ordered AlP0.5As0.25Sb0.25 [#111] | DFT-PBE | computed direct gap E_g,dir: 0.579 eV
ordered Mg0.2Zn0.8O [#160], P = 20 GPa | rigid-ion Morse (force field) | volume per atom: 11 Å^3/atom
wurtzite cadmium selenide [#186] | DFT (LDA) | lowest q = 0 optical phonon frequency ν_opt (minus sign if imaginary): 29.82 cm^-1
O5TaV [#11] | DFT-PBE | hole effective mass (harmonic mean over directions): 2.521 mₑ
CoGePdSi [#25] | PET-OMat-S (machine-learned potential) (remark: without LO-TO splitting) | highest phonon wavenumber at q = 0 (without LO–TO splitting): 345 cm^-1
SSeTi [#164] | GFN1-xTB (tight binding) (remark: doubtful: it relaxed to a cell whose proportions differ from the given one's by over 8%) | electronic density of states near the Fermi level (within about 0.2 eV): 0.608 states/eV per atom
CoCrGe2 [#4], ε_[001] = -1%, uniaxial | DFT-PBE | volume per atom: 13 Å^3/atom
O8Ti3W [#21], (010) in-plane biaxial strain of +3% | PW91 (remark: doubtful: the average over energy may be far from the value at the Fermi level itself, and can even change the other way) | electronic density of states near the Fermi level (within about 0.4 eV): 0.478 states/eV per atom | spin polarisation near the Fermi level: 30.38 %
romarchite (tin monoxide) | r2SCAN+rVV10 | ΔE_f: -1.4 eV/atom [experimental value: formation enthalpy -285.8 kJ/mol (romarchite)]
SiGe [P3m1], at 1 GPa | DFT-PBEsol | computed direct gap E_g,dir: 0.814 eV
Al2AsN [#8], (010) in-plane biaxial strain of -1% | optB88-vdW (remark: doubtful: the gap is so narrow that the bands may be crossed or inverted) | computed bandgap energy: 0.0 eV
defect chalcopyrite Al2HgSe4 [#82], (110) in-plane biaxial strain of -1.5% | DFT-PBEsol | elastic strain energy: 2.768 meV atom⁻¹ | mean in-plane stress (negative in compression): -1.157 GPa
gallium arsenide (GaAs), sheet | DFT-PBE (remark: doubtful) | electronic density of states near the Fermi level (within about 0.2 eV): 0.097 states/eV per atom
orthorhombic LaInO3 [Pnma], +1.5% uniaxial strain along [010] | MACE-MPA-0 (machine-learned potential) | elastic strain energy: 1.225 meV atom⁻¹ | uniaxial tensile stress (negative in compression): 1.779 GPa
ordered Cs0.5Rb0.5Cl [#123] | SevenNet-l3i5+D3(BJ) (machine-learned potential) | lowest q = 0 optical phonon frequency ν_opt (minus sign if imaginary): 35.50 cm^-1
InAlN2 [Cm], Cm order with 58% unlike pairs | PET-OMat-S (machine-learned potential) | energy relative to the P3m1 ordering: -40.77 meV atom⁻¹
C2MoSi [#156], (10-10) in-plane biaxial strain of +2.4% | DFT (LDA) | electronic density of states near the Fermi level (within about 0.2 eV): 0.407 states/eV per atom | elastic strain energy: 16.89 meV atom⁻¹ | mean in-plane stress (negative in compression): 10.62 GPa
zirconium silicate (ZrSiO4) [#65] | PET-MAD-S 1.6 (machine-learned potential) | volume per atom: 10 Å^3/atom [experimental value: ZrSiO4 (I41/amd): volume 10.99 Å³/atom (diffraction)]
Fe3Si [Fm-3m] | SCAN | electronic density of states near the Fermi level (within about 0.2 eV): 0.719 states/eV per atom | mean carrier speed at the Fermi energy: 4.017 10⁵ m/s | spin polarisation near the Fermi level: -35.83 % | maximum site-projected spin moment: 2.550 μB [experimental value: ordered moment 1.2 μB (for Fe)]
CoHf3V4Zr6 [#194] | DFT-PBE | magnetic moment per atom: 0.0 Bohr magnetons per atom
Cu2MgO6Si2 [#148] | MACE-MPA-0 (machine-learned potential) | lowest q = 0 optical phonon frequency ν_opt (minus sign if imaginary): 83.90 cm^-1
Cu3Ni3Sn2 [#166] | DFT (LDA) (remark: doubtful: it includes the strain energy of another functional's geometry) | ΔE_f: 0.0 eV/atom
Cr2ZrCN2 [I4mm], -2.4% biaxial strain in the (001) plane | DFT-PBEsol | electronic density of states near the Fermi level (within about 0.2 eV): 0.499 states/eV per atom | spin polarisation near the Fermi level: 17.43 % | maximum site-projected spin moment: 1.965 μB | elastic strain energy: 24.34 meV atom⁻¹ | mean in-plane stress (negative in compression): -17.05 GPa
CaCN2 [R-3m], +3% shear strain between [0001] and [1-100] | HSE06@PBE | computed bandgap energy: 4.8 eV